First-principles data

Experimentally, HfSe3 (P21/m) has a band gap of 1.02 eV. According to HSE06, HfSe3 in P21/m has a computed band gap of 1.03 eV. Experiment gives Ba2BiInSe5 (Cmc21) an optical gap of 1.4 eV (powder, 298 K, diffuse reflectance). According to DD-RSH-CAM with spin-orbit coupling, Ba2BiInSe5 in Cmc21 has a computed band gap of 1.91 eV. At the HSE06 level, ordered Ba0.2Sr0.8O in C2/m shows a computed band gap of 4.41 eV. According to r2SCAN+rVV10, (H3O)MgZr2(HSO4)(SO4)5·3H2O in P1 has a computed band gap of 4.47 eV. According to HSE06, Sc2PbN in P63/mmc has a computed band gap of 0.00 eV. According to HSE06, ZrMoN2 in P63/mmc has a computed band gap of 0.00 eV. At the HSE06 level, ZnBeS2 in R3m shows a computed band gap of 3.89 eV. In experiments on Cu3PSe4 (Pmn21), the band gap is 1.35 eV (optical band gap). At the HSE06 level, enargite-type Cu3PSe4 shows a computed band gap of 1.07 eV. At the HSEsol level, CaMg7Cd8Te8Se8 in P1 shows a computed band gap of 1.90 eV. According to HSEsol, TiBe16Si15As32 in I-4 has a computed band gap of 1.52 eV. At the r2SCAN+rVV10 level, ordered GaSe0.5S0.5 in R3m shows a computed band gap of 1.61 eV. According to HSE06, CoGa7Si8O28 in P1 has a computed band gap of 3.58 eV. According to r2SCAN, Y6Ni2Hg in Immm has a computed band gap of 0.00 eV. As measured, WS2 (P63/mmc) has a band gap of 1.4 eV (indirect, bulk). At the HSE06 level, 2H-WS2 shows a computed band gap of 1.53 eV. At the r2SCAN level, CeIrCd2 in Cmcm shows a computed band gap of 0.00 eV. According to HSE06, Ag3ZnF6 in P21/c has a computed band gap of 1.63 eV. At the r2SCAN level, Sr2CuVO3S in P4/nmm shows a computed band gap of 0.00 eV. At the r2SCAN level, MgZn11Ti24O60 in Imm2 shows a computed band gap of 3.31 eV. At the r2SCAN level, ordered Hf0.25Ti0.75N in Pm-3m shows a computed band gap of 0.00 eV. According to DD-r2SCANH with spin-orbit coupling, PbGe3Se4 in Pm has a computed band gap of 0.94 eV. According to HSE06, RbAuSnSe3 in P4cc has a computed band gap of 2.32 eV. Experimentally, SiO2 (hexagonal, P3121) has a band gap of 8.9 eV (direct). According to HSE06, SiO2 in Fd-3m has a computed band gap of 7.16 eV. According to HSE06, MgFe3Cr8O16 in P-4m2 has a computed band gap of 2.81 eV. At the HSE06 level, Zn4BeS5 in I-4m2 shows a computed band gap of 3.80 eV. According to HSE06, Pd7MoSe16 in R-3 has a computed band gap of 0.00 eV. At the HSE06 level, Bi8Ge7RuTe20 in Cm shows a computed band gap of 0.81 eV. According to QSGW, pyrochlore Cd2Sb2O7 has a computed band gap of 3.79 eV. According to HSE06, FeVTe2 in P-3m1 has a computed band gap of 0.95 eV. According to r2SCAN, Mg8FeAl15O32 in R-3m has a computed band gap of 1.93 eV. According to an optimally tuned hybrid with spin-orbit coupling, CsNa2AuS2 in Pnnm has a computed band gap of 4.02 eV. According to G0W0 with spin-orbit coupling, Ca4Ta6O19 in I23 has a computed band gap of 4.78 eV. According to HSE06, Sb4P3O16Se in Cm has a computed band gap of 2.16 eV.